DFT results

Calculations on Cu1 Si1 Sn2 Sr1 (space group I4mm, #107) (constrained to the SrPtSn$_{2}$Si lattice) with HSE12s (remark: without LO-TO splitting) yield an ω$_{max}$(Γ) of 310 cm^-1.

With r²SCAN, we obtain for Cu2 Hg1 S1 Se3 Ti1 (space group Cm, #8) (sheared by +3% between the [001] and [010] axes) (remark: without LO-TO splitting) an ω$_{max}$(Γ) of 391 cm^-1.

Calculations on Bi1 Ga1 Se1 Te2 (space group R$\bar{3}$m, #166) with rVV10 (remark: without LO-TO splitting) yield an ω$_{max}$(Γ) of 163 cm^-1.

Calculations on Cd1 Hg3 Rh2 (space group Cmmm, #65) with PET-OMat-S (machine-learned potential) (remark: without LO-TO splitting) yield an ω$_{max}$(Γ) of 154 cm^-1.

With HSE06, we obtain for TaNSe (space group C2/m) (remark: without LO-TO splitting) an ω$_{max}$(Γ) of 863 cm^-1.

With r²SCAN, we obtain for Cs1 S3 Si1 (space group P$\bar{1}$, #2) (-0.75% uniaxial deformation along [100]) (remark: without LO-TO splitting) an ω$_{max}$(Γ) of 560 cm^-1.

Calculations on Al1 Ga3 In2 N6 (space group P1, #1) with r²SCAN (remark: without LO-TO splitting) yield an ω$_{max}$(Γ) of 698 cm^-1.

Calculations on Hf2 N1 Zn1 (space group P6$_{3}$/mmc, #194) (pressurized to 4.5 GPa) with r²SCAN (remark: without LO-TO splitting) yield an ω$_{max}$(Γ) of 559 cm^-1.

Calculations on Al1 Pt2 Sc3 (space group Immm, #71) ((001) plane strained biaxially by -3%) with r²SCAN (remark: without LO-TO splitting) yield an ω$_{max}$(Γ) of 407 cm^-1.

Calculations on B6 Ta1 W2 (space group R$\bar{3}$m, #166) (uniaxial ε_[11$\bar{2}$0] = -1.5%, ε$_{⊥}$ = 0) with PET-OMAD-S (machine-learned potential) (remark: without LO-TO splitting) yield an ω$_{max}$(Γ) of 911 cm^-1.

With PBEsol, we obtain for Au1 Ga1 Mg2 Se4 (space group I$\bar{4}$2m, #121) (pressurized to 6 GPa) (remark: without LO-TO splitting) an ω$_{max}$(Γ) of 330 cm^-1.

Calculations on Ba1 Mo1 O4 (space group Cmcm, #63) with PET-OMat-S (machine-learned potential) (remark: without LO-TO splitting) yield an ω$_{max}$(Γ) of 832 cm^-1. Experiment gives Ba1 Mo1 O4 (I41/a) a highest zone-centre phonon of 892 cm⁻¹ (spontaneous Raman).

Calculations on Pb3 Se1 Te3 Zn1 (space group Pm, #6) with r²SCAN (remark: without LO-TO splitting) yield an ω$_{max}$(Γ) of 209 cm^-1.

With PBEsol, we obtain for In5 N4 P1 (space group R3m, #160) (uniaxial ε_[0001] = -2.25%, ε$_{⊥}$ = 0) (remark: without LO-TO splitting) an ω$_{max}$(Γ) of 572 cm^-1.

Calculations on Ba1 O8 P2 Si1 (space group C2/m, #12) (uniaxial ε_[010] = -3%, ε$_{⊥}$ = 0) with r²SCAN (remark: without LO-TO splitting) yield an ω$_{max}$(Γ) of 1236 cm^-1.

With SevenNet-0 (machine-learned potential), we obtain for C1 Cs1 F1 O3 Sn1 (space group P$\bar{6}$m2, #187) (remark: without LO-TO splitting) an ω$_{max}$(Γ) of 1389 cm^-1.

With GAM, we obtain for Cd1 Hg1 S1 Te1 (space group Pmm2, #25) (remark: without LO-TO splitting) an ω$_{max}$(Γ) of 226 cm^-1.

Calculations on As1 Bi1 Lu2 (space group R$\bar{3}$m, #166) (constrained to the La$_{2}$AsBi lattice) with r²SCAN (remark: without LO-TO splitting) yield an ω$_{max}$(Γ) of 114 cm^-1.

Calculations on Pd2 Pt1 V1 (space group P4/mmm, #123) ((100) plane strained biaxially by -2.4%) with r²SCAN (remark: without LO-TO splitting) yield an ω$_{max}$(Γ) of 230 cm^-1.

With PBEsol, we obtain for In2Ga3P4Sb (space group R3m) (-1.6% biaxial strain in the (0001) plane) (remark: without LO-TO splitting) an ω$_{max}$(Γ) of 367 cm^-1.

Calculations on Fe2 Nb1 Ni1 (space group P4/mmm, #123) (pressurized to 2.5 GPa) with MACE-MPA-0 (machine-learned potential) (remark: without LO-TO splitting) yield an ω$_{max}$(Γ) of 269 cm^-1.

With HSE06, we obtain for Cu5 Sc1 (space group F$\bar{4}$3m, #216) (remark: without LO-TO splitting) an ω$_{max}$(Γ) of 327 cm^-1.

With r²SCAN, we obtain for K2 S4 Sn1 Sr1 (space group I$\bar{4}$2m, #121) ((001) plane strained biaxially by -3%) (remark: without LO-TO splitting) an ω$_{max}$(Γ) of 335 cm^-1.

With r²SCAN, we obtain for Na1 P1 Te2 Zr2 (space group R$\bar{3}$m, #166) (remark: without LO-TO splitting) an ω$_{max}$(Γ) of 347 cm^-1.

With SevenNet-0+D3(BJ) (machine-learned potential), we obtain for Al2 Se5 (space group C2/m, #12) (remark: without LO-TO splitting) an ω$_{max}$(Γ) of 400 cm^-1.

Calculations on Sb2O2Se (space group I4/mmm) with MACE-MPA-0 (machine-learned potential) (remark: without LO-TO splitting) yield an ω$_{max}$(Γ) of 385 cm^-1.

With r²SCAN, we obtain for Al5 As2 P2 Sb1 (space group R3m, #160) (pressurized to 6 GPa) (remark: without LO-TO splitting) an ω$_{max}$(Γ) of 489 cm^-1.

With PBEsol, we obtain for GaAl2N3 (space group I-4m2) (-4.5% uniaxial strain along [001], other dimensions held) (remark: without LO-TO splitting) an ω$_{max}$(Γ) of 790 cm^-1.

Calculations on HfAlSe (space group P4/nmm) with HISS (remark: without LO-TO splitting) yield an ω$_{max}$(Γ) of 402 cm^-1.

Calculations on defect chalcopyrite ZnAl$_{2}$Te$_{4}$ with r²SCAN (remark: without LO-TO splitting) yield an ω$_{max}$(Γ) of 326 cm^-1.

Calculations on N3 Rb1 (space group R$\bar{3}$m, #166) with r²SCAN (remark: without LO-TO splitting) yield an ω$_{max}$(Γ) of 2206 cm^-1. When N3 Rb1 (I4/mcm) is measured, the highest zone-centre phonon is 2008 cm⁻¹ (infrared).

Calculations on O2 Si1 (space group Cc, #9) with r²SCAN (remark: without LO-TO splitting) yield an ω$_{max}$(Γ) of 1252 cm^-1. In experiments on O2 Si1 (P42/mnm), the highest zone-centre phonon is 966.2 cm⁻¹ (Raman).